Calculations on hexagonal Hf2Se in P63/mmc, #194 with r²SCAN yield a lattice constant a of 3.444 Å, a lattice constant c of 12.20 Å, a density of 11.56 g/cm³, a mean distance to the nearest neighbour of 2.752 Å and a shortest distance between two atoms of 2.752 Å. In experiments on it, a = 3.44, c = 12.32 Å (anti-2Ha-NbS2 type).

Calculations on a Tl dopant on a Pb site (site 1 of 4) in monoclinic ordered Pb2SnS1.5Se1.5 in Cm, #8 (Tl doping level: 12.5%) with r²SCAN yield a lattice constant a of 22.20 Å, a lattice constant b of 4.261 Å, a lattice constant c of 7.448 Å, a mean distance from the doped site to its 6 nearest neighbours of 3.171 Å and a change in volume per atom of -0.497 %.

Calculations on a Se dopant on a C site in orthorhombic V4AlC2 in Cmcm, #63 (on 1 of 12 sublattice sites) with r²SCAN yield a lattice constant a of 3.078 Å, a lattice constant b of 9.963 Å, a lattice constant c of 10.63 Å, a mean distance from the doped site to its 6 nearest neighbours of 2.330 Å and a change in volume per atom of 3.339 %.

With r²SCAN, we obtain for Al substituting for Fe (next to 4 Co and 4 Fe) in Fe7Co2 in P-3m1 (1 in 28) a lattice constant a of 4.020 Å, a lattice constant c of 7.411 Å, a mean distance from the doped site to its 8 nearest neighbours of 2.499 Å and a change in volume per atom of 0.233 %.

With GGA-PBEsol, we obtain for monoclinic Fe5Co3B8 in Pm, #6 a lattice constant a of 6.514 Å, a lattice constant b of 2.988 Å and a lattice constant c of 6.542 Å.

With r²SCAN, we obtain for tetragonal BaPtGa in P4/nmm, #129 a lattice constant a of 4.598 Å, a lattice constant c of 7.174 Å, a density of 8.805 g/cm³, a mean distance to the nearest neighbour of 2.852 Å and a shortest distance between two atoms of 2.588 Å.

Calculations on a slab cut parallel to the (11-20) plane of RuAgCu2 (roughly 8 angstroms thick) with GGA-PBEsol yield a lattice constant a of 4.593 Å, a lattice constant b of 8.768 Å, a mean distance to the nearest neighbour of 2.479 Å and a height between the outermost atoms of 7.113 Å.

With r2SCAN+D3(BJ), we obtain for rhombohedral Sn2Se3 in R-3m, #166 a lattice constant a of 3.988 Å and a lattice constant c of 28.29 Å.

Calculations on tetragonal MnNiCu2 in I-4m2, #119 with GGA-PBEsol yield a lattice constant a of 3.577 Å and a lattice constant c of 7.131 Å.

Calculations on monoclinic Hg2Mo2O7 in P2/c, #13 with r²SCAN yield a lattice constant a of 6.027 Å, a lattice constant b of 3.981 Å and a lattice constant c of 14.45 Å.

Calculations on monoclinic TiMo7 in P2/m, #10 with r²SCAN yield a lattice constant a of 2.744 Å, a lattice constant b of 8.883 Å and a lattice constant c of 5.210 Å.

Calculations on TiO2-II in Pbcn, #60 with GGA-PBEsol yield a lattice constant a of 4.538 Å, a lattice constant b of 5.495 Å and a lattice constant c of 4.879 Å. As measured, it has a = 4.531, b = 5.501, c = 4.906 Å (powder, on the paper's own axes).